Computed values

At the PBE+D3(BJ) level, VNbTe₄ in P-6m2, no. 187 shows a volume of 24.8 Å³ per atom.
At the r2SCAN level, CdZnNI in R3m, no. 160 shows a volume of 19.0 Å³ per atom.
At the GFN1-xTB (tight binding) level, GeSi₃C₄ in Cm, no. 8 shows a volume of 11.8 Å³ per atom.
At the MACE-MPA-0 (machine-learned potential) level, Hf₂NbTiO₈ in P-42m, no. 111 (uniaxially strained by +1.6% along [001]) shows a volume of 10.9 Å³ per atom.
At the optB88-vdW level, MoReS₄ in P-6m2, no. 187 (under 1 GPa pressure) shows a volume of 17.9 Å³ per atom.
According to GFN1-xTB (tight binding), NbMoS₄ in P-6m2, no. 187 (biaxially strained by +1% in the (0001) plane) has a volume of 17.3 Å³ per atom.
At the PBE level, MgVPCl in P4/mmm, no. 123 (biaxially strained by -2.25% in the (001) plane) shows a volume of 17.1 Å³ per atom.
At the r2SCAN level, Zn₄GeSi₃N₈ in P-4, no. 81 (biaxially strained by -0.8% in the (110) plane) shows a volume of 10.4 Å³ per atom.
At the PBE+U level, La₂TiMnO₇ in Cmc2₁, no. 36 shows a volume of 12.6 Å³ per atom.
At the SevenNet-0 (machine-learned potential) level, Zn₃InAlO₆ in R3m, no. 160 shows a volume of 12.0 Å³ per atom.
According to EAM (force field), Cu₃Au₅ in I4/mmm, no. 139 (uniaxially strained by -0.8% along [110]) has a volume of 14.6 Å³ per atom.
Experiment gives unstrained Pr2O3 (P321) a volume of 15.40 Å³/atom (diffraction). At the PBEsol level, Pr₂O₃ in P-3m1, no. 164 (uniaxially strained by -1% along [0001]) shows a volume of 14.4 Å³ per atom.
At the PW91 level, PtCoO₂ delafossite shows a volume of 10.6 Å³ per atom.
At the SevenNet-l3i5 (machine-learned potential) level, Hf2Zr3O10 in I4/mmm shows a volume of 11.2 Å³ per atom.
Experiment gives LaCuO2 (R-3m) a volume of 18.10 Å³/atom (diffraction). According to revPBE+D3(BJ)+U, 3R-LaCuO₂ has a volume of 17.9 Å³ per atom.
When unstrained MoP (P-6m2) is measured, the volume is 14.35 Å³/atom (diffraction). According to optB88-vdW, hexagonal MoP (biaxially strained by +1.2% in the (0001) plane) has a volume of 15.1 Å³ per atom.